r2SCAN gives Ba2BiTaO6 (P4/mmm) a ρ_calc of 7.975 g/cm^3, a mean nearest-neighbour distance of 2.252 angstrom, an a of 4.285 angstrom, a c lattice constant of 8.626 angstrom and an average nearest-neighbor distance at the 12-coordinate Ba site of 3.040 angstrom.
PBEsol predicts that PbZrO2Se (P4/mmm, tetragonal) (at 2.5 GPa) has an a of 4.117 angstrom, a c lattice constant of 5.355 angstrom, a ρ_calc of 7.489 g/cm^3, a mean nearest-neighbour distance of 2.353 angstrom, a d_min(O–first shell) of 2.059 angstrom and a maximum first-shell bond length around oxygen of 2.059 angstrom.
PET-MAD-S 1.6 (machine-learned potential) gives α-Ti (P63/mmc) (+2.4% biaxial strain in the (0001) plane) a lowest zone-centre optic mode frequency (negative when imaginary) of 110.8 cm⁻¹.
PET-OMAD-S (machine-learned potential) gives Ta2W2Ge3Si5 (Pm) a K0 of 185 GPa.
PBEsol gives Sc2GaN3 (I4/mmm, tetragonal) a mean atomic volume of 11 Å³ per atom.
rVV10 gives GeSiCSn (P3m1, trigonal) a theoretical band gap of 0.0 eV.
PBEsol predicts that Nb2S5 (Pmm2, orthorhombic) has a ρ_calc of 3.716 g/cm^3, a mean nearest-neighbour distance of 2.330 angstrom, an a of 4.651 angstrom, a unit-cell edge length b of 8.864 angstrom, a c lattice constant of 7.503 angstrom and a S-site bond distance averaged over the first neighbor shell of 2.385 angstrom.
PET-MAD-S 1.6 (machine-learned potential) gives wurtzite GaP (P63mc) a mean atomic volume of 20 Å³ per atom. Experimentally, GaP (F-43m) has a volume of 20.24 Å³/atom (diffraction).